[r2SCAN meta-GGA] BaGa4O7 (Pmn2_1, #31), +1% biaxial strain parallel to (001): effective mass of electrons = 0.35 mₑ
[HSE06 hybrid DFT] D022-MgAl3 (I4/mmm, #139): heat of formation = 0.00 eV per atom
[HISS] Fe2WCSn (P4/mmm, #123), +2% biaxial strain parallel to (001): D(E) averaged from about 0.2 eV below to about 0.2 eV above EF = 0.228 states/eV per atom, spin polarisation in the vicinity of the Fermi level = -65.78 %, highest spin magnetic moment among all atomic sites = 2.617 Bohr magnetons
[DFT-LDA] Mg4ZnHgAs4 (P3m1, #156), -4.5% strain applied along the [0001] axis (remark: doubtful: the gap is so narrow that the bands may be crossed or inverted): computed E_gap = 0.05 eV
[r2SCAN meta-GGA] Y4Po3Te (Pm-3m, #221): computed E_gap = 0.00 eV
[r²SCAN+D3(BJ)] C16H4Cl4N4 (P-1, #2) (remark: doubtful): effective mass of electrons = 4.16 mₑ
[DD-RSH-CAM] Mg4SeSTe2 (P1, #1): computed E_gap = 3.22 eV
[DFT-LDA] face-centered cubic Ar (remark: doubtful): direction-averaged hole mass mh (harmonic mean) = 1.820 mₑ
[r²SCAN+rVV10] Re2MoSe2Te4 (P3m1, #156): magnetic moment per atom = 0.19 μB per atom
[r2SCAN meta-GGA] AgAlTe2 (Amm2, #38): calculated density = 5.197 g/cc, average nearest-neighbour interatomic distance = 2.650 angstrom, lattice parameter a = 8.910 angstrom, lattice parameter b = 8.849 angstrom, length of lattice vector c = 12.65 angstrom, ⟨dNN⟩ (Te site, 4-fold coordination) = 2.728 angstrom
[r2SCAN meta-GGA] Li2MgCdAs2 (P-4m2, #115) (remark: without LO-TO splitting): top zone-centre optical mode = 375 1/cm
[PET-OMAD-S+D3(BJ) (machine-learned potential)] ScSiSe3 (P-31m, #162), keeping the ScSiTe3 lattice: K0 = 9 GPa
[r2SCAN meta-GGA] ZnO (P3m1, #156), +1.2% strain applied along the [11-20] axis: effective mass of electrons = 0.18 mₑ [experiment: unstrained ZnO (hexagonal (C6v), P63mc): electron mass 0.28 m_e (single crystal)]
[HSEsol+SOC] Ba3C (Cmme, #67): computed E_gap = 0.00 eV
[B3LYP] GaIn2N3 (Imm2, #44): absorption edge at α = 10 μm⁻¹ = 2.396 eV, reflectance R at λ = 589 nm = 20.32 %, n at 589 nm = 2.579, Im(ñ) at 589 nm = 0.372, n at 193 nm = 2.465, Im(ñ) at 193 nm = 0.973
[DFT (PBEsol)] PdCuAuIn (Pmmm), at 1.5 GPa: volume = 15.5 Å³/atom
[r2SCAN meta-GGA] FeSi (P6_3/mmc, #194), wurtzite-type initial configuration: D(E) averaged from about 0.2 eV below to about 0.2 eV above EF = 0.723 states/eV per atom, mean Fermi speed = 3.947 10⁵ m/s, spin polarisation in the vicinity of the Fermi level = -51.44 %, highest spin magnetic moment among all atomic sites = 2.000 Bohr magnetons
[PBEsol+DMFT] V7Ru (I4/mmm, #139), -4.5% strain applied along the [001] axis: computed E_gap = 0.00 eV
[HSE06+D3] C22H14N2 (P2_1/c, #14), under 1 GPa pressure: computed E_gap = 2.83 eV
[r²SCAN+D3(BJ)] ZrMo2O8 (P-3m1, #164), +2% strain applied along the [1-100] axis (remark: doubtful: it relaxed to a cell whose proportions differ from the given one's by over 8%): volume = 15.3 Å³/atom [experiment: unstrained ZrMo2O8 (C2/c): volume 13.00 Å³/atom (diffraction)]
[r2SCAN meta-GGA] TiNbMoAl2 (P-1, #2), -1% strain applied along the [001] axis: D(E) averaged from about 0.2 eV below to about 0.2 eV above EF = 0.691 states/eV per atom, E_strain = 0.766 meV/atom, uniaxial stress (+ tensile, − compressive) = -1.574 GPa
[PET-OMat-S (machine-learned potential)] Ta3NbFe4Co4Ga4 (P-43m, #215), -3% biaxial strain parallel to (111): E_strain = 30.63 meV/atom, mean in-plane stress σ∥ (positive = tensile) = -12.99 GPa
[MS2] Rb3CoH6 (Fm-3m), +1.2% biaxial strain in the (111) plane: computed minimum vertical band gap = 3.026 eV
[r2SCAN meta-GGA] Ba2SnGeO6 (P4/mmm, #123): volume = 13.1 Å³/atom